Er3CoGaS7 (P63): theory against experiment

Lattice constant a: calculated: GGA-PBE 9.459 Å | lab: 9.471 Å (powder XRD)
Lattice constant c: calculated: GGA-PBE 6.148 Å | lab: 6.065 Å (powder XRD)